Calculations on sinoite (Si₂N₂O) with DFT (PBE) yield a volume per atom of 12.2 Å3/atom. Experiment gives Si2N2O (Cmc21) a volume of 11.82 Å³/atom (diffraction).
Calculations on CsAgF₃ perovskite with DFT (PBEsol) yield a DOS within ~0.2 eV of E_F of 0.218 states/eV per atom.
With RPBE, we obtain for PbHfCO (P3m1) a computed band gap of 0.00 eV.
With DFT (PBEsol), we obtain for ScAlBN3 (P3m1) an E_f of -1.01 eV per atom.